Calculated properties

## Al₃FeRb₂ [#51]
DFT (r2SCAN) results
largest atomic magnetic moment: 1.10 μB
Js: 0.00 T
absolute spin polarisation at the Fermi level: 1 %
E(lowest non-FM order) − E(FM): -157 meV per magnetic atom

## CoLa₂SrO₆ [#36]
r2SCAN+U results
largest atomic magnetic moment: 2.98 μB
Js: 0.00 T
E(lowest non-FM order) − E(FM): -1 meV per magnetic atom

## IrMn₃Si [#198]
DFT (r2SCAN) results
remark: the magnetic order is undecided
largest atomic magnetic moment: 3.78 μB
Js: 0.57 T
absolute spin polarisation at the Fermi level: 27 %
E(lowest non-FM order) − E(FM): -82 meV per magnetic atom
measured: ordered moment 2.97 μB (for Mn, 10 K, neutron powder diffraction)

## YNi4PSe4 [R3]
r2SCAN+rVV10 results
remark: the magnetic order is undecided
largest atomic magnetic moment: 0.89 μB
Js: 0.05 T
absolute spin polarisation at the Fermi level: 41 %